Computed values

| Formula | Space group | Case | Theory | Remark | Result | lab value |
|---|---|---|---|---|---|---|
| Mg2Ni2Si3 | C2/m | - | GAM | - | formation energy per atom -0.33 eV atom⁻¹ | - |
| MnAu3 | Pm-3m, No. 221 | - | DFT (r2SCAN) | not the ground state | net spin moment 1.18 μB/atom | - |
| NbV2Si | Ama2 | - | hybrid DFT (HSE06) | - | formation energy per atom -0.46 eV atom⁻¹ | - |
| NbMo | R-3m | - | PBEsol+SOC | doubtful: it includes the strain energy of another functional's geometry | formation energy per atom 0.27 eV atom⁻¹ | - |
| IrCuAl2 | Cmme, No. 67 | - | DFT (r2SCAN) | - | lattice parameter a 5.070 angstrom; lattice parameter b 8.055 angstrom; unit-cell edge length c 5.206 angstrom; theoretical density 9.677 g/cc; average nearest-neighbor distance 2.542 angstrom | a = 5.065 Å (X-ray powder diffraction, on the paper's own axes) |
| Fe4Pt3Pd | C2/m, No. 12 | - | DFT (PBEsol) | - | net spin moment 1.61 μB/atom | - |
| Magnéli phase V9O17 | - | (001) in-plane biaxial strain of +1.5%, no out-of-plane cell relaxation | DFT (r2SCAN) | doubtful: the cells may differ in a second way, such as a distortion that only some of them made, so their differences needn't come from the stated change | N(E) within ~0.4 eV of EF 0.397 states/eV per atom; max. atomic spin moment ms 1.304 μ_B; energy difference ΔE with respect to the unstrained lattice 7.259 meV per atom | - |
| YMnNiGe2 | I-4m2, No. 119 | - | PET-OMat-S (machine-learned potential) | - | GH 46.43 GPa; modulus of elasticity (Hill average) 119.2 GPa; elastic stiffness coefficient c11 142.6 GPa; elastic stiffness coefficient c12 55.98 GPa; elastic stiffness coefficient c13 69.78 GPa; elastic stiffness coefficient c33 151.1 GPa | - |